First-principles data

[HISS] SrCuCo2F8 (space group Cmmm), (010) surface, 3.6 Å film: largest spin moment on one atom = 2.739 μB
[BEEF-vdW] BaAgGaGe2 (space group I-4m2), Zn on the Ga site, 1 in 5: substitution energy = -0.09 eV
[DFT (LDA)] Sn4S2OSe3Te2 (space group Pm): density of states within about 0.4 eV of the Fermi level = 0.261 states/eV per atom
[hybrid DFT (HSE06)] Cr2Al3 (space group P4132) (remark: doubtful: it includes the strain energy of another functional's geometry): energy of formation = 0.30 eV per atom [observed: Cr0.4Al0.6 (alloy): formation enthalpy = -3.6 kcal/mol, or -0.156 eV/atom]
[DFT (r2SCAN)] α-uranium trioxide(10-10) slab (space group P-3m1), 9.8 Å film: calculated band gap = 1.86 eV [observed: UO3 (P-3m1): band gap = 2.26 eV (film, UV-vis spectroscopy)]
[DFT (PBEsol)] TlIrCrO6 (space group P312), neutral Cu in an interstitial position, 27-atom cell, from the pure elements (remark: doubtful): defect formation energy = 0.19 eV
[r2SCAN+D3(BJ)+SOC] magnesium iodide (MgI2) (space group P3m1), freestanding sheet, 4 layers: electron affinity = 2.57 eV
[DFT (PBEsol)] TiFe2Al5(100) slab (space group I4/mmm), 9.8 Å film: work function = 4.56 eV